First-principles data

1. tetragonal ordered Na₀.₅Li₀.₅Ca₂SbO(110) in P4/mmm: r2SCAN+rVV10 E_surf 1.15 J/m2
2. rhombohedral BiDy₂PrCs₄SeS₇ in R3m: r2SCAN (remark: 4f moments left out) net magnetic moment μ 0.00 μB per atom
3. MgSb2Se2S2 in C2/m: HSE06 calculated energy band gap 1.94 eV
4. cubic scandium tin nitride (Sc₃SnN) in Pm3̄m, (110) facet: r2SCAN WF 2.82 eV
5. hexagonal V-Pt compound VPt₃(101̄3) in P6₃/mmc: r2SCAN E_surf 1.94 J/m2
6. orthorhombic In₂GeTe₃ in Immm: r2SCAN ρ 6.53 g/cc, E_compound − E_competing phases 134 meV atom⁻¹, crystal binding energy relative to isolated atoms 2.83 eV/atom, total density of states (TDOS) at E_F 0.41 per eV per atom
7. tetragonal barium silver oxide (Ba₂AgO₄) in I4/mmm: r2SCAN formation enthalpy -1.78 eV/atom
8. tetragonal In₄MgAg₂Te₄Se₄ in P4̄2m, gap: HSE06, wavelength: 248, period: 100, width: 30, height: 150: Meep, on r2SCAN+D4 with the gap of HSE06 wire-grid extinction ratio (ER) at λ = 248 nm 46.6 dB, wire-grid polarizer transmittance at 248 nm 40 %
9. rhombohedral barium gallium tin hydride (BaGaSnH) in R3m: r2SCAN shear modulus 23 GPa, elastic modulus 58 GPa
10. triclinic cobalt osmium arsenide (CoOs₂As₆) in P1̄: r2SCAN bulk modulus 164 GPa
11. rhombohedral Sc₃B₄O in R3̄m: PBEsol ρ(300 K) 15.0 uOhm cm
12. orthorhombic titanium nickel hydride (TiNi₄H) in Cmmm: r2SCAN formation enthalpy -0.30 eV/atom
13. orthorhombic potassium nickel telluride (K₂NiTe₂) in Immm: r2SCAN+rVV10 formation enthalpy -0.78 eV/atom
14. trigonal hafnium oxide (Hf₂O) in P3̄m1: r2SCAN mean atomic volume 15.3 A^3/atom
15. Ti4NbN5 in I4/m, spin-orbit: if heavy: isotropic Eliashberg theory in r2SCAN T_c (isotropic Migdal–Eliashberg) 13.7 K
16. orthorhombic gallium sulfide (Ga₂S₃) in Cmc2₁: r2SCAN formation enthalpy -0.80 eV/atom [expt.: Ga2S3 (Cc): formation enthalpy = -516 kJ/mol (298 K, thermochemical tables)]
17. orthorhombic scandium aluminum oxide (ScAlO₃) in Pbcn: PBEsol bulk modulus 143 GPa [expt.: ScAlO3 (orthorhombic perovskite, Pnma): bulk modulus = 232 GPa (298 K)]
18. hexagonal NbHgHS₂ in P6̄m2: r2SCAN+rVV10 mean atomic volume 17.8 A^3/atom
19. trigonal rubidium zirconium nitride (RbZr₂N₃) in P3̄m1: HSE06 formation enthalpy -1.36 eV/atom
20. Fe(OH)F in R3m: r2SCAN+rVV10 bulk modulus 77 GPa
21. hexagonal radium zirconium sulfide (RaZrS₃) in P6₃/mmc: r2SCAN with spin-orbit coupling E_inv (r2SCAN, negative for inverted bands) 0.29 eV
22. orthorhombic bismuth tungsten oxide (Bi₂WO₆) in Pbcn: r2SCAN formation enthalpy -1.80 eV/atom [expt.: Bi2WO6 (Pca21): formation enthalpy = -1441 kJ/mol (oxide-melt solution calorimetry)]
23. tetragonal lithium magnesium copper germanide (LiMg₄Cu₄Ge₄) in P4̄2m: r2SCAN+rVV10 mean atomic volume 15.7 A^3/atom
24. hexagonal ZnBaSiO₄ in P6₃: r2SCAN+rVV10 ρ 4.76 g/cc, crystal binding energy relative to isolated atoms 5.71 eV/atom
25. trigonal AlGaIn₂SiTe₄ in P3̄m1: r2SCAN+rVV10 bulk modulus 27 GPa
26. Li3MgBiSe in R3m, donors: 10, acceptors: 10, bias: 0.3: HSE06 with spin-orbit coupling, on the junction's k-mesh calculated junction material's electronic gap including spin–orbit effects 0.82 eV
27. orthorhombic Mn-Rh-Bi compound MnRhBi₃ in Cmmm: phonons alone in PBEsol, with the spins held in order, at 300 K phonon-limited electron mean free path at 300 K 4.5 nm, ρ_ph(300 K) 95.87 uOhm cm
28. orthorhombic bismuth scandium oxide (BiScO₄) in Cmmm, bands: hse06, direction: fastest, kelvin: 300, field: 300, length: 50: ensemble Monte Carlo (on r2SCAN's valleys corrected by HSE06) Monte Carlo electron mobility along the field 400 cm² V⁻¹ s⁻¹
29. rhombohedral lead rhodium selenide (Pb₃Rh₂Se₃) in R3̄: r2SCAN+rVV10 mean atomic volume 24.3 A^3/atom
30. monoclinic lithium thallium iridium oxide (LiTl₂IrO₆) in P2₁/c: r2SCAN largest atomic magnetic moment 0.84 μ_B, magnetization 0.20 T, modulus of the electron spin polarization P(E_F) 80 %, energy of the lowest non-ferromagnetic order relative to the ferromagnetic state 28 meV per magnetic atom
31. YSc2Au6 in Immm: r2SCAN shear modulus 48 GPa, elastic modulus 128 GPa
32. monoclinic Al₈Mg₃Si₃P₁₄ in Pm: DD-r2SCANH calculated energy band gap 2.74 eV